DFT results

When Mg4NiO5 (space group C2/m) is calculated with r2SCAN+U, the volume is 9 Å³ per atom.
When Ag2FeSnS4 (space group I-42m, #121) is calculated with r²SCAN, the volume is 23 Å³ per atom. When it is measured, the volume is 22.57 Å³/atom (diffraction).